vdW-DF2 run on HgK2F2Cl2 (space group #139) finished: electron effective mass = 0.61 electron masses
GGA-PBE run on Ag3AuCu2Sn2 (space group Amm2) finished: volume = 18.2 Å³ per atom
WC run on PdNi3Mn4 (space group #229) finished: theoretical band gap = 0.00 eV
optB86b-vdW run on NbZrN2 (space group #164) finished: density of states within about 0.4 eV of the Fermi level = 0.406 states/eV per atom
GGA-PBEsol run on spinel Si3N4, +0.8% biaxial strain in the (110) plane (remark: doubtful) finished: hole mass (harmonic mean over directions) = 0.764 m_e
GGA-PBE run on ReMoS4, atomically thin sheet finished: work function = 4.49 eV
SevenNet-0 (machine-learned potential) run on SnLi2F6 (space group #162) finished: shear modulus (Hill average) = 33.52 GPa, Young's modulus (Hill average) = 83.94 GPa, elastic constant C11 = 94.66 GPa, elastic constant C12 = 31.50 GPa, elastic constant C13 = 39.36 GPa, elastic constant C33 = 98.87 GPa
PET-OMat-S (machine-learned potential) run on BiInSe2 (space group #166) finished: volume = 29.5 Å³ per atom
LDA run on SiGe5 (space group I-4m2), at 1.5 GPa finished: volume = 21.0 Å³ per atom
GGA-PBEsol run on ZnCdAsI (space group #160), -1% biaxial strain in the (0001) plane finished: strain normal to the (0001) plane = 0.733 %
PBE0 run on YAlO3 (space group Pnma) finished: theoretical smallest direct gap = 8.248 eV
r²SCAN run on half-Heusler SnPtHf finished: volume = 21.2 Å³ per atom; vs experiment: volume = 20.94 Å³/atom (diffraction)
LDA run on MoSTe, atomically thin sheet (remark: doubtful) finished: electron affinity = 5.37 eV
r²SCAN run on ordered Ge0.5Si0.5O2 (space group #69), at 12 GPa finished: volume = 17.6 Å³ per atom
PBE+D3(BJ) run on In4TeSe2S (space group #156) finished: lattice constant a = 4.072 Å, lattice constant c = 33.26 Å, density = 5.403 g/cm³, mean distance to the nearest neighbour = 2.678 Å
GGA-PBEsol run on TlRbAu2O4 (space group Amm2) (remark: doubtful) finished: lattice constant a = 6.038 Å, lattice constant b = 4.456 Å
GGA-PBE run on LaGe2 (space group #164) finished: density of states within about 0.2 eV of the Fermi level = 0.623 states/eV per atom, mean Fermi velocity = 5.614 10⁵ m/s
MACE-MPA-0 (machine-learned potential) run on SnZnCdO4 (space group #51) finished: bulk modulus = 128 GPa
WC run on Al3PAs2 (space group P3m1) finished: elastic constant C13 = 41.17 GPa, elastic constant C33 = 149.3 GPa, elastic constant C44 = 36.45 GPa, Poisson's ratio (Hill average) = 0.272, Vickers hardness (empirical estimate) = 6.258 GPa, longitudinal speed of sound in a polycrystal = 6.356 km/s
GGA-PBE run on GaInBi2O6 (space group #187) finished: electron effective mass = 0.39 electron masses
revTPSS run on ordered SiAs0.5P0.5, atomically thin sheet, +2% biaxial strain in its plane finished: theoretical smallest direct gap = 1.711 eV
HSE06@PBE run on ZnLiAgS2 (space group #119) finished: theoretical smallest direct gap = 1.889 eV
GGA-PBEsol run on Al12MoTaTi2 (space group #123) finished: volume = 15.3 Å³ per atom
GGA-PBEsol run on Be2Si (space group #225), -1% biaxial strain in the (001) plane finished: density of states within about 0.2 eV of the Fermi level = 0.136 states/eV per atom, energy relative to the unstrained cell = 1.092 meV/atom, mean in-plane stress, positive in tension = -1.368 GPa
LDA run on La2O3 (space group #164), +2.4% biaxial strain in the (10-10) plane, other dimensions held (remark: without LO-TO splitting) finished: highest zone-center phonon = 431 cm⁻¹; vs experiment: unstrained La2O3 (P-3m1): highest zone-centre phonon = 408 cm⁻¹ (single crystal, Raman spectroscopy)
mBJ run on NbBiO4 (space group #65) finished: hole mass (harmonic mean over directions) = 0.403 m_e
GGA-PBEsol run on CrSiTe3, atomically thin sheet finished: electron effective mass = 0.67 electron masses
PBE+U run on AgCr8O13 (space group #148) finished: formation energy = -2.06 eV per atom
MACE-MPA-0 (machine-learned potential) run on Sn8Cu3Au5 (space group #12) finished: shear modulus (Hill average) = 18.89 GPa, Young's modulus (Hill average) = 52.16 GPa, Poisson's ratio (Hill average) = 0.381, longitudinal speed of sound in a polycrystal = 3.137 km/s, transverse speed of sound in a polycrystal = 1.377 km/s, elastic Debye temperature = 164.8 K
GGA-PBE run on PbRb2O3 (space group #63) finished: theoretical smallest direct gap = 1.028 eV
r²SCAN run on Ag3Cu3Al2 (space group Pm) finished: density of states within about 0.2 eV of the Fermi level = 0.308 states/eV per atom
GGA-PBEsol run on VCrCl6, sheet, +1% uniaxial strain in its plane, at right angles to a shortest lattice vector finished: largest spin moment on one atom = 2.863 μB